Within GGA-PBE, Zr2NCl in P-6m2 (on the lattice of Ti2NCl) is found to have an average DOS within approximately ±0.2 eV of the Fermi level of 0.301 states/eV per atom and an average electron speed at the Fermi level of 4.700 10⁵ m/s.
In2NP in P-4m2 was studied in r²SCAN, where its bulk modulus K equals 94 GPa.
tetragonal intermetallic HfFeCoNi in P4mm was studied in MACE-MPA-0 (machine-learned potential), where its lowest optical phonon frequency at Γ (imaginary shown as negative) equals 112.4 cm^-1.
O3-type sodium thiochromite was studied in GGA-PBEsol, where its bulk modulus K equals 65 GPa.
monoclinic ordered Ga₀.₇₅Al₀.₂₅N in Cm was studied in GGA-PBEsol, where its volume equals 11 Å^3/atom.
antifluorite K2Se in Fm-3m (+3% biaxial strain in the (001) plane) was studied in r²SCAN, where its calculated Eg^dir equals 2.523 eV.
Within GGA-PBEsol, SrCaAsI in Pmm2 (+0.5% biaxial strain in the (001) plane) is found to have a mh* (harmonic average over directions) of 0.837 m_e, an E(ε) − E(0) of 0.081 meV per atom and an avg. in-plane stress (+ = tension) of 0.069 GPa.
Within SevenNet-l3i5 (machine-learned potential), cubic CsO4Cl in F-43m (+1.2% biaxial strain in the (111) plane) (remark: without LO-TO splitting) is found to have an ω_max(Γ) of 1005 cm^-1.
Within GGA-PBEsol, an atomically thin sheet of ordered Hf₀.₈Ti₀.₂Se₂ (remark: doubtful: the gap is so narrow that the bands may be crossed or inverted) is found to have a calculated Eg^dir of 0.037 eV.
monoclinic titanium hafnium niobium oxide (TiHf₂NbO₈) in P2 was studied in vdW-DF-cx, where its max. atomic spin moment ms equals 0.407 μ_B.
Within GGA-PBEsol, L11 NiCu in R-3m (remark: doubtful) is found to have an average DOS within approximately ±0.2 eV of the Fermi level of 0.851 states/eV per atom.
MnPtNi2 in Pmmm was studied in GGA-PBE, where its density ρ equals 11.89 g/cm³, its avg. NN distance rNN equals 2.590 Å, its a equals 2.694 Å, its lattice constant b equals 3.630 Å, its lattice parameter c equals 5.248 Å and its average nearest-neighbor distance at the 12-coordinate Mn site equals 2.619 Å.
tetragonal chromium iron carbide (Cr₂Fe₂C) in P4/mmm was studied in MACE-MPA-0 (machine-learned potential), where its VRH shear modulus G equals 107.0 GPa, its Hill-averaged Young's modulus equals 269.8 GPa, its C11 equals 358.0 GPa, its C12 equals 113.3 GPa, its C13 equals 87.33 GPa and its C33 equals 400.3 GPa.
tetragonal zirconium niobium oxide (ZrNbO₄) in P-4m2 was studied in LDA, where its bulk modulus K equals 225 GPa.
Within LDA, monoclinic TiPS₃ in C2/m is found to have a volume of 18 Å^3/atom.
Within PBE+D3(BJ), trigonal ordered SnMoS₀.₅Se₃.₅ in P3m1 is found to have an average DOS within approximately ±0.4 eV of the Fermi level of 0.328 states/eV per atom.
rhombohedral bismuth ruthenium iron oxide (Bi₂RuFeO₆) in R3 was studied in HSE (remark: doubtful), where its max. atomic spin moment ms equals 4.151 μ_B.
orthorhombic titanium vanadium oxide (TiVO₄) in Pmn2₁ was studied in LDA, where its average DOS within approximately ±0.4 eV of the Fermi level equals 0.380 states/eV per atom, its DOS spin polarization near EF equals 75.90 % and its max. atomic spin moment ms equals 0.765 μ_B.
Within GGA-PBE, B2 cobalt monoaluminide in Pm-3m (fixed CoFe cell) (remark: doubtful) is found to have an average DOS within approximately ±0.2 eV of the Fermi level of 0.438 states/eV per atom and an average electron speed at the Fermi level of 3.117 10⁵ m/s.
Within GGA-PBE, orthorhombic NaBSe₂ in Amm2 is found to have a density ρ of 3.061 g/cm³, an avg. NN distance rNN of 2.196 Å, an a of 3.420 Å, a lattice constant b of 4.656 Å, a lattice parameter c of 13.06 Å and a mean first-shell distance at the Se site of 2.006 Å.
Within LDA, monoclinic hafnium niobium sulfide (HfNb₃S₈) in P2/m (remark: doubtful: it includes the strain energy of another functional's geometry) is found to have an energy relative to the ordered P-3m1 structure of 1.038 meV per atom.
Within PBEsol+D3(BJ), sylvite (muriate of potash) is found to have a volume of 28 Å^3/atom. As measured, it has a volume of 30.94 Å³/atom (diffraction).
Within LDA, tetragonal ordered Ge₀.₅Si₀.₅S₂ in I-4 is found to have a mh* (harmonic average over directions) of 1.085 m_e.
Within rVV10, Pb2OSe in P-4m2 (on the lattice of Pb2OS) (remark: without LO-TO splitting) is found to have an ω_max(Γ) of 174 cm^-1.